Calculated properties

Zr5Zn4Ga [P4/mmm] / r2SCAN / volume 18.4 Å³ per atom
PbAlSbO₆ [P-31c] / r2SCAN / volume 11.3 Å³ per atom
intermetallic HfPd₁₂In₃ [P4/mmm] / r2SCAN / volume 15.9 Å³ per atom
Cs3Mn4P12O36 [Cm] / r²SCAN+U / volume 14.8 Å³ per atom [measured: Cs3Mn4P12O36 (C2/m): volume 14.48 Å³/atom (diffraction)]
SrLa₄Sb₅ (strontium lanthanum antimonide) [Immm] / r²SCAN+rVV10 / volume 35.3 Å³ per atom
intermetallic Ca₂Cu₄GaSn₃ [P-4m2] / r2SCAN / volume 20.0 Å³ per atom
intermetallic Fe₄Pd₁₅Sn [P4/mmm] / r2SCAN / volume 14.7 Å³ per atom
intermetallic CaAg₆Ga₄ [P-6m2] / r2SCAN / volume 18.7 Å³ per atom
Cs3U2NpSe9 [P-3m1] / r²SCAN+rVV10 / volume 32.8 Å³ per atom
Na₂SO₄·8H₂O [P-1] / r²SCAN+rVV10 / volume 8.3 Å³ per atom [measured: volume 8.45 Å³/atom (293 K, diffraction)]
Nb₃Cl₇ (niobium chloride) [Cmce] / r2SCAN / volume 23.8 Å³ per atom [measured: volume 22.77 Å³/atom (diffraction)]
YAgSnS₃ (yttrium silver tin sulfide) [C2/m] / r2SCAN / volume 22.6 Å³ per atom
intermetallic W₂Co₃Ni₃ [R32] / r2SCAN / volume 11.7 Å³ per atom
In₂(HPO₃)₃ [P6₃/m] / r2SCAN / volume 13.6 Å³ per atom [measured: volume 13.34 Å³/atom (293 K, diffraction)]
CrMn₃As₄ (chromium manganese arsenide) [P2/m] / r2SCAN / volume 17.4 Å³ per atom
CsLiBaI4 [P21/m] / r²SCAN+rVV10 / volume 42.8 Å³ per atom